Task: estimate the DFT-HSE06 result for triclinic NaSi2O4(OH) [P1].
Answer: calculated least direct gap 6.65 eV

Task: estimate the DFT-r2SCAN result for rhombohedral TlBiF6 [R-3].
Answer: volume 17 Å³/atom

Task: estimate the r²SCAN+U result for monoclinic CsCoO2 [C2/c].
Answer: largest atomic moment 2.64 μB, magnetisation 0.00 T and lead of parallel spins over the best other order -9 meV per magnetic atom
Experiment gives it an ordered moment of 3.09 μB (for Co, at 2 K, by neutron diffraction, on a powder).

Task: estimate the DFT-r2SCAN result for CaHgGe [P63mc].
Answer: volume 23 Å³/atom